[r2SCAN+rVV10] C6H6N2O (P21/c, monoclinic): cell volume per atom = 9 A^3/atom; vs expt.: volume 9.88 Å³/atom (293 K, diffraction)